compound & symmetry & system & expt. & functional & remark & result \\
\hline
Sb2Se3 & C2/m & - & Sb2Se3 (orthorhombic, Pnma): density = 5.81 g/cm³ & PBE+D3(BJ) & - & density 6.113 g/cm^3; nearest-neighbor distance averaged over all atoms 2.667 Å; lattice parameter a 14.39 Å; lattice parameter b 3.962 Å; cell parameter along the c axis 9.190 Å; β (conventional cell) 94.81 ° \\
CoCdCr4O8 & F-43m & on the lattice of CoZnCr4O8 & - & mBJ & - & magnetic moment per atom 1.07 μB/atom \\
Cs2Sn4Cl5Br5 & Cm & -1.2% uniaxial strain along [100] & - & DFT (PBE) & - & V/N 35.7 A^3/atom \\
Pb2NbZrO6 & P4/mmm & - & - & rVV10 & doubtful: it includes the strain energy of another functional's geometry & formation enthalpy -2.43 eV/atom \\
ZrTiN2 (zirconium titanium nitride) & P4/mmm & - & - & MACE-MPA-0 (machine-learned potential) & - & V/N 11.1 A^3/atom \\
GeBiGaSe4 & I-4m2 & at 3 GPa & - & DFT (PBE) & - & V/N 24.1 A^3/atom \\
ST12 Ge & - & +1.5% [110] uniaxial strain & unstrained Ge (P43212): volume = 20.45 Å³/atom (diffraction) & GFN1-xTB (tight binding) & - & V/N 22.5 A^3/atom \\
InAlSe2 (indium aluminum selenide) & Cm & -2% [100] uniaxial strain & - & PBE+D3(BJ) & - & lattice parameter a 11.14 Å; lattice parameter b 3.943 Å; cell parameter along the c axis 14.09 Å; density 5.128 g/cm^3; nearest-neighbor distance averaged over all atoms 2.553 Å; minimum first-shell distance around In 2.652 Å \\
VHf2NbO8 (vanadium hafnium niobium oxide) & I-4 & using the AlHf2NbO8 cell parameters & - & DFT (PBEsol) & - & calculated energy gap 0.00 eV \\
WTiO4 (tungsten titanium oxide) & I-4m2 & +2.4% shear deformation between [100] and [001] & - & DFT (PBE) & - & nearest-neighbor distance averaged over all atoms 1.968 Å; minimum first-shell distance around W 1.967 Å; longest W–neighbour distance in the first coordination sphere 2.062 Å \\
YTaO4 (yttrium tantalum oxide) & I-4m2 & - & - & WC & - & reciprocal of the direction-averaged inverse hole effective mass 2.882 m₀ \\
D03 Fe3Si & - & - & formation enthalpy = -94.1 kJ/mol (298 K) & vdW-DF2 & doubtful: it includes the strain energy of another functional's geometry & formation enthalpy 0.00 eV/atom \\
TiAlI6 & R3 & - & - & rVV10 & doubtful: the cell is unstable against strain in DFT & elastic tensor component C11 13.04 GPa; elastic tensor component C12 43.07 GPa; elastic tensor component C13 6.18 GPa; elastic tensor component C33 27.86 GPa; elastic tensor component C44 6.89 GPa \\
Zr2SiGe & Pmmm & - & - & DFT (PBE) & - & V/N 18.9 A^3/atom \\
Pd2RuPtGe4 (palladium ruthenium platinum germanide) & Pm & - & - & MACE-MPA-0 (machine-learned potential) & - & lowest q = 0 optical phonon frequency ν_opt (minus sign if imaginary) 73.01 1/cm \\
TaAsBr & R3m & P = 1 GPa & - & r2SCAN+rVV10 & doubtful: the average over energy may be far from the value at the Fermi level itself, and can even change the other way & average DOS within approximately ±0.2 eV of the Fermi level 0.479 states/eV per atom \\
TiSiO4 & Cmmm & (001) biaxial strain, ε = -3% & - & rigid-ion Morse (force field) & - & strain energy 26.01 meV per atom; average in-plane normal stress (+ tensile, − compressive) -15.61 GPa \\
SrCd2As2 (strontium cadmium arsenide) & P-3m1 & - & a = 4.46, c = 7.42 Å & DFT (PBEsol) & - & density 6.121 g/cm^3; nearest-neighbor distance averaged over all atoms 2.797 Å; lattice parameter a 4.441 Å; cell parameter along the c axis 7.343 Å; mean distance d_avg of the 7 nearest atoms from the As site 2.912 Å \\
GaAlAs2 (gallium aluminum arsenide) & Cm & (001) biaxial strain, ε = -1% & - & PET-OMat-S (machine-learned potential) & - & V/N 23.4 A^3/atom \\
SrFeCo4O7 (strontium iron cobalt oxide) & Cmc2_1 & - & - & PBE+U & - & formation enthalpy -1.64 eV/atom \\
SnSiO4 & C2 & - & - & HSE06@PBE & - & calculated lowest direct band-gap energy E_dir 4.140 eV \\
α-LiH2N & - & P = 4 GPa & LiH2N (I-4) at ambient pressure: highest zone-centre phonon = 3332 cm⁻¹ (asymmetric N-H stretch) & DFT (PBEsol) & without LO-TO splitting & maximum zone-center phonon frequency (no LO-TO splitting) 3394 1/cm \\
Li4RhH4 & I4/m & - & volume = 9.18 Å³/atom (diffraction) & rSCAN & - & V/N 8.9 A^3/atom \\
YGaN2 (yttrium gallium nitride) & P-3m1 & - & - & PW91 & - & reciprocal of the direction-averaged inverse hole effective mass 0.436 m₀ \\